DFT results

Q: What does the study of a defect (r2SCAN, against HSE06's band edges) give for an interstitial cadmium atom (Cd_{i}) in GaAl7O12 (R-3)?
A: The mid-gap defect formation energy in the most favourable chemical-potential limit is 8.52 eV and the ΔEf of the interstitial (EF at mid-gap, μ of the pure element) is 8.52 eV.

Task: estimate the r2SCAN result for the (110) surface of Sr3Bi2O (Cmcm).
Answer: vacuum work function 3.6 eV

As measured, AgAlSe2 (I-42d) has a volume of 23.83 Å³/atom (diffraction).
Q: What does HSE06 give for chalcopyrite AgAlSe2?
A: The average volume per atom is 25 Å³/atom.

Q: What does r2SCAN+rVV10 give for the (20-3) surface of Pb2BrCl3 (C2/m)?
A: The specific surface energy is 0.1 J/m^2.

Experimentally, BaPt (P63/mmc) has a volume of 30.01 Å³/atom (293 K, diffraction).
Task: estimate the r2SCAN result for BaPt (P63/mmc).
Answer: average volume per atom 31 Å³/atom

Q: What does r2SCAN+rVV10 give for the Y2ThN (001) surface (Immm)?
A: The vacuum work function is 3.2 eV.

Q: What does r2SCAN give for the ScPd3Sn (001) surface (Cmcm)?
A: The specific surface energy is 1.2 J/m^2.

Q: What does r2SCAN give for an interstitial oxygen atom (O_{i}) in τ4-FeAl3Si2 (Pbcn)?
A: The binding energy (BE) of one additional O atom is 3.41 eV, the ΔV on adding one O atom is 6.4 Å³ and the change in total magnetization of the cell upon insertion of one O atom is 0.00 μ_B.

Q: What does r2SCAN+rVV10 give for Ag16Sn7OsSe16S8 (Pm)?
A: The bulk modulus is 49 GPa.

Q: What does r2SCAN give for Ca2Pd2Al (C2/c)?
A: The total magnetic moment per atom is 0.0 μB/atom.

Task: estimate the r2SCAN result for a neutral carbon vacancy (V_{C}) in MAX-phase Nb2GeC.
Answer: total magnetic moment difference (cell with one vacancy minus perfect cell) 0.00 μ_B

Task: estimate the r2SCAN result for Ti(CO3)2 (P21/c) (no spin).
Answer: E_form -2.0 eV per atom

Q: What does r2SCAN give for the MgAl2GeN4 (120) surface (Pmn21)?
A: The specific surface energy is 2.1 J/m^2.

Q: What does r2SCAN, against HSE06's band edges give for a substitutional manganese impurity at the titanium site (Mn_{Ti}) in Sr2Ti3O8 (C2/m)?
A: The donor ionisation energy (EC − ED) is 3.66 eV and the acceptor energy level EA measured from the top of the valence band is 3.46 eV.

Task: estimate the r2SCAN+D4 result for hexagonal GeSb4Te7 (spin-restricted).
Answer: calculated min. direct gap 0.41 eV

Task: estimate the a Pourbaix diagram (r2SCAN, with tabulated energies of ions and oxides) result for Ca2SnO4 (Pbam) (pH: 7).
Answer: thermodynamic driving force for aqueous decomposition at pH 7 and a potential of 1.23 V 0.33 eV per atom, fraction of non-O, non-H atoms dissolved or released as gas at pH 7 and 1.23 V 67 % and volume of oxygen-bearing solid decomposition products relative to the original volume at 1.23 V and pH 7 0.4

Q: What does r2SCAN give for Ag2InAlTe4 (I-4)?
A: The r2SCAN electronic dielectric constant is 8.40.

Q: What does r2SCAN give for La6Sn3O2 (I4/mmm)?
A: The calculated Eg is 0.0 eV.

Task: estimate the r2SCAN result for Nb6AlSn (Pm-3).
Answer: E_form -0.2 eV per atom

Q: What does HSE06 give for Cs2HgGeTe4 (I-42m)?
A: The calculated min. direct gap is 1.61 eV.

In the lab, Co2Si (Pnma) shows a volume of 10.89 Å³/atom (diffraction).
Task: estimate the r2SCAN result for Co2Si (Pnma).
Answer: average volume per atom 10 Å³/atom

In the lab, MgBr2 (P-3m1) shows a band gap of 8.2 eV.
Q: What does HSE06 give for MgBr2 (R-3m)?
A: The calculated Eg is 5.6 eV.

Task: estimate the r2SCAN result for the Pd4InSb (011) surface (Pnma).
Answer: specific surface energy 1.0 J/m^2

Task: estimate the r2SCAN result for Sc3AlC4 (Immm).
Answer: volumetric mass density 3.77 g/cm^3, ΔE vs. competing phases 13 meV atom⁻¹, E_coh 6.33 eV per atom and density of states at the Fermi level 0.22 per eV per atom